First-principles data

TlFe(BO3)2 (R-3, No. 148) / r²SCAN+U / cell volume per atom 10.2 Å^3/atom
ThCN (111) surface (C2/m, No. 12) / r2SCAN / E_surf 0.86 J m-2
monoclinic lithium boronitride / r2SCAN / formation enthalpy -0.96 eV atom⁻¹; vs experimental value: Li3BN2 (P42/mnm): formation enthalpy = -534 kJ/mol (give or take 0.029)
BaPbTi2O6 (I4mm, No. 107) / G0W0 with the Bethe-Salpeter equation (from r²SCAN) / lowest G₀W₀-BSE excitation energy at Q = 0 3.35 eV / calculated exciton binding energy included in the optical gap 0.45 eV
Pa3SbN4 (P4/mmm) / r2SCAN / modulus of rigidity 62 GPa / elastic modulus 163 GPa
Mg4Cd10SnTe16 (Cm, No. 8) / r²SCAN+rVV10 / mass per unit volume 5.26 g/cm^3 / E_compound − E_competing phases 33 meV per atom / cohesion energy 2.65 eV atom⁻¹
zinc metavanadate (ZnV2O6) (C2/c, No. 15) / r²SCAN+U / cell volume per atom 15.2 Å^3/atom; vs experimental value: ZnV2O6 (C2): volume = 11.07 Å³/atom (diffraction)
Ba2SrSc2WO9 (P-3m1) / HSE06 / cell volume per atom 13.7 Å^3/atom
NaAcTeSe (R3m, No. 160) / HSE06 / calculated direct gap E_g^dir 3.19 eV / calculated band gap in the presence of spin-orbit coupling 2.35 eV
CsNbTeO6 (P312, No. 149) / r2SCAN / cell volume per atom 18.3 Å^3/atom
AcBO3 (P2_1/m, No. 11) / r2SCAN / mass per unit volume 6.78 g/cm^3 / E_compound − E_competing phases 16 meV per atom / cohesion energy 7.00 eV atom⁻¹
nickel monophosphide (NiP) (Pbca, No. 61), (100) face, slab: large / BEEF-vdW, on RPBE's structures / H adsorption energy (BEEF-vdW) 0.14 eV / S adsorption energy (BEEF-vdW) 0.19 eV / E_ads(H) − E_ads(S) (BEEF-vdW) -0.06 eV
ErNiIn (P-62m), (20-21) surface, no spin / r2SCAN / E_surf 1.31 J m-2
B35 CoSn / r2SCAN / maximum on-site magnetic moment 1.11 μ_B / net magnetization 0.00 T / magnitude of the spin polarization at the Fermi level 0.00 % / ferromagnetic stabilization energy relative to the lowest competing magnetic order -26.6 meV per magnetic atom
AcTh3Ru4 (Pm, No. 6) / r2SCAN / crystal elongation from the Wulff construction 1.05 / Wulff shape flatness 1.09 / percentage of total facet area from the dominant form in the equilibrium morphology 25 % / average surface energy γ_avg of the Wulff particle 1.08 J m-2 / formation energy of a 5 nm nanoparticle -0.153 eV atom⁻¹ / sphericity of the Wulff shape 0.94
CaBi6S9 (P-31m), (0001) surface / r2SCAN / r2SCAN energy change on adsorption of CO2 without dissociation -0.24 eV